DFT results

We ran PBEsol on Cu3O2Se in P-6m2 (at 2.5 GPa) (remark: doubtful) and found that its density of states within about 0.4 eV of the Fermi level is 0.510 states/eV per atom. When Cd2HgSeTe2 in I-4m2 is calculated with MACE-MPA-0 (machine-learned potential), the elastic constant C44 is 19.10 GPa, the Poisson's ratio (Hill average) is 0.335, the longitudinal speed of sound in a polycrystal is 2.934 km/s, the transverse speed of sound in a polycrystal is 1.462 km/s and the elastic Debye temperature is 149.9 K. We ran MACE-MPA-0 (machine-learned potential) on CuZn5O6 in Cm (remark: without LO-TO splitting) and found that its highest zone-center phonon is 501 cm-1. When TiMo4 in Fmmm is calculated with WC, the density of states within about 0.2 eV of the Fermi level is 0.805 states/eV per atom. Experimentally, unstrained AlTaO4 (Pbcn) has a volume of 10.06 Å³/atom (diffraction). We ran PBEsol on AlTaO4 in Pbcn (+1% biaxial strain in the (001) plane) and found that its volume is 10.2 Å³/atom. Measurements on TiO2 (anatase, I41/amd) find a smallest direct gap of 3.5 eV. We ran HSE06 on TiO2 in P42/nmc and found that its calculated smallest direct gap is 4.068 eV. We ran rev-vdW-DF2 on ZnGa2S4 in R-3m and found that its energy relative to the I-4 structure is 83.82 meV/atom. When NbZrAlN3 in I4mm is calculated with PBE, the density is 6.587 g/cm³, the mean distance to the nearest neighbour is 2.091 Å, the lattice constant a is 3.100 Å, the lattice constant c is 13.28 Å and the mean distance from the Al site to its 6 nearest neighbours is 2.123 Å. We ran TPSS on Sr2HfZrO6 in Fm-3m (at 5 GPa) and found that its volume is 13.8 Å³/atom. When Al3PAs2 in P3m1 is calculated with GLLB-SC, the hole mass (harmonic mean over directions) is 0.316 m_e. We ran r2SCAN on In5N2As3 in C2 and found that its formation energy is -0.18 eV/atom. When Mo2S3Se in P-6m2 is calculated with PBE+D3(BJ), the energy relative to the P3m1 order is 2.304 meV/atom.